Sn3Ge (P3m1)
functional: GFN1-xTB (tight binding)
volume: 31 Å^3/atom

Cd₃MgSe₃Te (P3m1), +1% uniaxial strain along [11-20]
functional: PBEsol
length of lattice vector a: 4.359 Å
cell parameter along the c axis: 14.20 Å
crystal density: 5.121 g/cm3
mean nearest-neighbour distance: 2.637 Å
smallest first-neighbour distance of tellurium: 2.734 Å
maximum first-shell bond length around tellurium: 2.806 Å

Li₃O₁₂W₄ (Im-3m)
functional: PBEsol
volume: 12 Å^3/atom

RbTcO4 (I41/a), at 3 GPa
functional: BLYP
CBM effective mass: 2.16 m₀

YAl3B2N6 (P3m1), on the lattice of InAl3B2N6
functional: LDA
CBM effective mass: 1.48 m₀

CuLiO₆Os₂ (R32)
functional: AM05
volume: 10 Å^3/atom

FeNaO₆Ti₂ (P4mm)
functional: PBE+U
volume: 13 Å^3/atom

RuSi (P6₃/mmc)
functional: PBEsol
theoretical bandgap: 0.0 eV
observed: RuSi (P213): band gap 0.26 eV (electrical transport)

CuFe₂Ni (Cm)
functional: PET-OMat-S (machine-learned potential)
bulk modulus K: 142 GPa

RuAl2 (Fddd), -1% uniaxial strain along [100]
functional: PET-MAD-S 1.6 (machine-learned potential)
strain energy: 1.369 meV per atom
axial stress under uniaxial loading (tensile positive): -3.227 GPa

CuInO₂ (P4mm)
functional: PBE+D3
remark: doubtful: it includes the strain energy of another functional's geometry
enthalpy of formation: -0.7 eV atom⁻¹

In7AlN8 (Pm), -1% biaxial strain in the (001) plane
functional: PBE
volume: 15 Å^3/atom

In4P2NSb (R3m), +1% biaxial strain in the (0001) plane
functional: PET-OMat-S (machine-learned potential)
strain energy: 1.570 meV per atom
half-trace of the in-plane stress tensor (compression negative): 0.947 GPa

Ga₃In₂N₆Y (P3m1)
functional: HSE06@PBE
theoretical Eg^dir: 1.583 eV

Al₄Ni₃ (R-3m)
functional: LAK
volume: 13 Å^3/atom

bcc K
functional: PBE
N(E) within ~0.2 eV of EF: 0.759 states/eV per atom
mean carrier speed at the Fermi energy: 8.166 10⁵ m/s
unscreened plasma energy averaged over polarisation directions: 4.168 eV
orientationally averaged ρλ figure of merit: 22.35 10⁻¹⁶ Ω m²
observed: plasma energy 3.72 eV (bcc, optical)

AgCu (P3m1)
functional: r2SCAN
volume: 15 Å^3/atom

CuI₄Na₃ (R-3m), at 1.5 GPa
functional: PBEsol+U
volume: 28 Å^3/atom

AlCeSn (I4₁md), -1.6% biaxial strain in the (001) plane
functional: PET-OMat-S (machine-learned potential)
strain energy: 2.678 meV per atom
half-trace of the in-plane stress tensor (compression negative): -1.101 GPa

Al₂O₄Zn spinel, +1.2% biaxial strain in the (001) plane
functional: PBEsol
volume: 10 Å^3/atom
observed: unstrained Al2O4Zn (Fd-3m): volume 9.46 Å³/atom (diffraction)

C₅Si₄Sn (P3m1)
functional: PBEsol
remark: doubtful: it includes the strain energy of another functional's geometry
enthalpy of formation: 0.1 eV atom⁻¹

tetragonal BaO₃Ti
functional: HSE06
theoretical Eg^dir: 3.714 eV
observed: smallest direct gap 3.05 eV (tetragonal, single crystal, 298 K, from k^2 extrapolation, optical absorption edge)

GeO₆Zr₂ (P-3m1)
functional: PBE
enthalpy of formation: -2.5 eV atom⁻¹

Al₂AsP (R3m), +1.5% uniaxial strain along [11-20]
functional: PBE+D4
volume: 22 Å^3/atom